## tetragonal strontium orthogermanate (Sr2GeO4) in No. 139, +2% biaxial strain in the (001) plane
PBEsol results
calculated band gap: 2.6 eV

## CdI2-type VI2 in P-3m1
LDA results
calculated band gap: 0.6 eV

## Ti2GeSi3 in P4/nmm
r2SCAN+D3(BJ)-ATM+SOC results
calculated band gap: 0.0 eV

## rhombohedral GaAlN2 in No. 166, +4.5% shear strain between [0001] and [1-100]
HSE06 results
calculated band gap: 3.4 eV

## wurtzite cadmium sulphide
DD-RSH-CAM results
calculated band gap: 2.8 eV
experimental value: band gap 2.42 eV (hexagonal)

## orthorhombic WReTeSe3 in No. 31
HISS results
calculated band gap: 0.0 eV

## trigonal ScInW2O8 in No. 164
HSE06 results
calculated band gap: 4.4 eV

## InAl4P2Sb3 in R3m, at 4 GPa
r2SCAN results
calculated band gap: 0.8 eV

## M'-yttrium tantalate, -1.5% biaxial strain in the (010) plane, other dimensions held
HSE06 results
calculated band gap: 5.7 eV
experimental value: YTaO4 (P2/c): optical gap 5.1 eV (at an unstated temperature, from absorption and luminescence, on a powder)

## monoclinic La2CrMoO8 in No. 5, +2% uniaxial strain along [001]
AM05 results
calculated band gap: 0.0 eV

## monoclinic Rb2AcBiS4 in No. 10, at 4 GPa
HSE06 results
calculated band gap: 2.7 eV

## monoclinic CsLiCd3O4 in No. 8
M06-HF results
calculated band gap: 9.1 eV

## rhombohedral Rb2K2CdBi2 in No. 166
r2SCAN results
calculated band gap: 0.7 eV

## tetragonal SrAuZn2Ge in No. 107, on the lattice of CaAuZn2Ge
HSE06 results
calculated band gap: 0.0 eV

## chalcopyrite lithium aluminum telluride
MS-B86bl results
calculated band gap: 2.8 eV

## triclinic K2In2SiGe3O12 in No. 1
r2SCAN results
calculated band gap: 3.5 eV

## monoclinic SnTaNbO6 in No. 8, +0.5% biaxial strain in the (001) plane
Hartree-Fock results
remark: doubtful: it relaxed to a cell whose proportions differ from the given one's by over 8%
calculated band gap: 10.4 eV

## rhombohedral Pb2SeTe in No. 166
HSEsol results
calculated band gap: 0.8 eV
experimental value: PbSe0.5Te0.5 (alloy, Fm-3m): band gap 0.3 eV (300 K, optical gap)

## tetragonal MgAl2Se4 in No. 97
PBE0 results
calculated band gap: 1.9 eV

## tetragonal AgAl3As2Te2 in No. 115, -0.8% biaxial strain in the (100) plane
HSE06 results
calculated band gap: 1.5 eV

## monoclinic Be2Si2PSb3 in No. 5
mBEEF results
calculated band gap: 0.9 eV

## rhombohedral Ni5AuSn6 in No. 148
OFR2 results
calculated band gap: 0.0 eV

## tetragonal LuZnNO in No. 123
HSE06 results
calculated band gap: 1.2 eV

## tetragonal GaAlSb2 in No. 115
B3PW91 results
calculated band gap: 1.4 eV